Simulation summary

With LDA, we obtain for Ti$_5$In in P$\bar{6}$m2 (external pressure of 10 GPa) a volume of 15.9 Å³/atom.
Calculations on MoIr3 in P63/mmc with SOGGA11 yield a volume of 14.5 Å³/atom. Measurements on MoIr3 (P63/mmc) find a volume of 14.29 Å³/atom (diffraction).
With r2SCAN+D4, we obtain for Cu$_2$SiO$_4$ in I$\bar{4}$2d (-0.8% biaxial strain parallel to (001)) a volume of 11.1 Å³/atom.
Calculations on ordered SnSe$_{0.5}$S$_{0.5}$ in Pmc2$_1$ with r2SCAN+rVV10 yield a volume of 26.0 Å³/atom.
With PET-MAD-S 1.6 (machine-learned potential), we obtain for ordered Ge$_{0.25}$Si$_{0.75}$ in P$\bar{4}$m2 (external pressure of 6 GPa) a volume of 19.5 Å³/atom.
With LDA, we obtain for Pt$_3$Si in I4/mcm a volume of 14.3 Å³/atom.
Calculations on TiNa$_2$TeO$_6$ in R3 (-1.6% biaxial strain parallel to (0001)) with MACE-MPA-0 (machine-learned potential) yield a volume of 12.6 Å³/atom.
With HSE, we obtain for BaSbO$_3$ in R$\bar{3}$ a volume of 15.2 Å³/atom.